First-principles data

Crystal & Space group & System & Functional & Remark & Result & measured \\
\hline
WRu$_5$N$_3$ & P3m1 & - & PBEsol & without LO-TO splitting & highest phonon wavenumber at q = 0 (without LO–TO splitting) 515 cm-1 & - \\
strontium aluminum niobate & Fm$\bar{3}$m & +0.8% uniaxial strain along [110] & mTASK & - & calculated smallest direct gap 4.085 eV & - \\
Li5PS & P4/mmm & - & PBEsol & - & calculated E$_g$ 1.38 eV & - \\
NaCuC$_2$ & P4/mmm & +0.5% uniaxial strain along [100] & PBEsol & - & min. optical phonon freq. at Γ (imag. as negative) 93.25 cm-1 & - \\
SrAu$_2$CuGe & Imm2 & on the lattice of SrAu2AgGe & LDA & - & average DOS within approximately ±0.2 eV of the Fermi level 0.427 states/eV per atom & - \\
K$_2$AcSbTe$_4$ & P2/m & - & r2SCAN & - & ΔH$_f$ -1.17 eV atom⁻¹ & - \\
AgAl$_2$B$_6$ & P6/mmm & - & PBEsol & without LO-TO splitting & highest phonon wavenumber at q = 0 (without LO–TO splitting) 889 cm-1 & - \\
Ag$_4$IClBr$_2$ & I$\bar{4}$ & - & HLE16 & - & calculated smallest direct gap 3.584 eV & - \\
infinite-layer SrCuO$_2$ & - & +2.4% uniaxial strain along [110] & PBEsol+DMFT & - & largest lasting magnetic moment of any d shell in the paramagnetic regime 0.134 Bohr magnetons; largest equal-time local magnetic moment of any d shell 0.734 Bohr magnetons; quasiparticle mass enhancement 1.469 & - \\
TbSF & P4/nmm & - & SevenNet-0 (machine-learned potential) & - & ΔH$_f$ -3.01 eV atom⁻¹ & - \\
6H-silicon carbide & - & +1.6% biaxial strain in the (0001) plane & PBEsol & - & cell volume per atom 10.7 A^3/atom & unstrained SiC (6-layer polytype, P63mc): volume 10.36 Å³/atom (diffraction) \\
BaInPdCd & R3m & - & HSE06 & - & calculated E$_g$ 0.00 eV & - \\
LiAuH$_2$ & R$\bar{3}$m & -2% uniaxial strain along [11-20] & PBEsol0 & - & E$_{strained}$ − E$_{unstrained}$ 0.702 meV atom⁻¹; applied uniaxial stress (σ > 0 for tension) -1.129 GPa & - \\
LuHfN & P$\bar{6}$m2 & on the lattice of ScHfN & PBEsol & - & average DOS within approximately ±0.2 eV of the Fermi level 0.347 states/eV per atom & - \\
RbMgZnBO$_3$Br$_2$ & R3 & - & PBEsol & - & G$_H$ 12.34 GPa; VRH-averaged elastic modulus E 32.84 GPa; C$_{11}$ 82.22 GPa; C$_{12}$ 33.57 GPa; C$_{13}$ 18.94 GPa & - \\
Au$_3$AgCu$_2$ & P4/mmm & - & PBEsol & - & ΔH$_f$ -0.06 eV atom⁻¹ & - \\